crystal & symmetry & case & functional & remark & cell volume per atom [Å3/atom] & observed \\
\hline
Ba6Se3Te2S & C2/m, No. 12 & - & revPBE0 & - & 39 & - \\
Ti2NiAu & P4mm & - & PET-OMat-S (machine-learned potential) & - & 15 & - \\
Zn3STe2 & Imm2, No. 44 & - & PET-OMat-S+D3(BJ) (machine-learned potential) & - & 25 & - \\
MgZn3O4 & P3m1, No. 156 & uniaxially strained by +0.75% along [0001] & GGA-PBEsol & - & 12 & - \\
BaSrNb4O12 & P2/m, No. 10 & - & PBE0-1/3 & - & 13 & - \\
MoTaN & P4/nmm, No. 129 & - & r2SCAN+rVV10+SOC & - & 13 & volume = 12.34 Å³/atom (diffraction) \\
MgSc2Zn & P4mm, No. 99 & - & HSEsol+SOC & - & 21 & - \\
Mg2SiGeSe6 & R3, No. 146 & - & PET-OMAD-S (machine-learned potential) & - & 22 & - \\
half-Heusler LiAlSi & - & - & PET-OMAD-S (machine-learned potential) & - & 17 & volume = 17.38 Å³/atom (diffraction) \\
famatinite-type In3GaAs4 & I-42m, No. 121 & - & GGA-PBEsol & - & 27 & - \\
MgMnPt4Au2N2 & I4/mmm, No. 139 & - & GGA-PBEsol & not the ground state & 14 & - \\
AlB3N4 & P-4m2, No. 115 & uniaxially strained by +1.5% along [110] & GGA-PBEsol & - & 7 & - \\
In3BN3P & P3m1 & - & N12 & - & 15 & - \\
Ti2NbAl5 & Pmmm & - & r²SCAN & - & 16 & - \\
NaFeS3 & R-3, No. 148 & - & r2SCANh & - & 19 & - \\
V3Cr4W5 & Imm2, No. 44 & - & BEEF-vdW & - & 14 & - \\
Sc2YN3 & Immm, No. 71 & - & r²SCAN & - & 13 & - \\
CdIn2GeO6 & R-3, No. 148 & - & PBEsol+D3 & - & 12 & - \\
Ga4NP2Sb & P3m1, No. 156 & - & r2SCAN+SOC & - & 20 & - \\
Ta4TeSe7 & P3m1, No. 156 & - & HSE06+D3(BJ) & - & 21 & - \\
TiSHI & R3m, No. 160 & - & PET-OMat-S+D3(BJ) (machine-learned potential) & - & 17 & - \\
SnSi3 & R3m & +0.8% biaxial strain in the (0001) plane & SevenNet-l3i5 (machine-learned potential) & - & 24 & - \\
GdCuO2 & P6_3/mmc, No. 194 & biaxially strained by -2% in the (0001) plane & r²SCAN & - & 16 & - \\
V6Nb & R-3, No. 148 & - & r²SCAN & - & 14 & - \\
ZnTiN2 & I-42d, No. 122 & - & GGA-PBEsol & - & 12 & - \\
PbS & P21/m & at 6 GPa & GGA-PBEsol & - & 25 & PbS (Fm-3m) at ambient pressure: volume = 26.15 Å³/atom (diffraction) \\
AuPbSb & F-43m, No. 216 & - & GGA-PBEsol & - & 27 & - \\
Bi2Sb2SeTe5 & C2/m, No. 12 & - & rev-vdW-DF2 & - & 33 & - \\
Bi2S2Se & Immm, No. 71 & - & MACE-MPA-0 (machine-learned potential) & - & 31 & - \\
TiSTe & P3m1, No. 156 & - & r2SCAN+rVV10 & - & 24 & - \\
MgNi & P4/mmm, No. 123 & - & HSE06 & - & 14 & - \\
Ag2Ir5 & I4/mmm, No. 139 & - & r²SCAN & - & 15 & - \\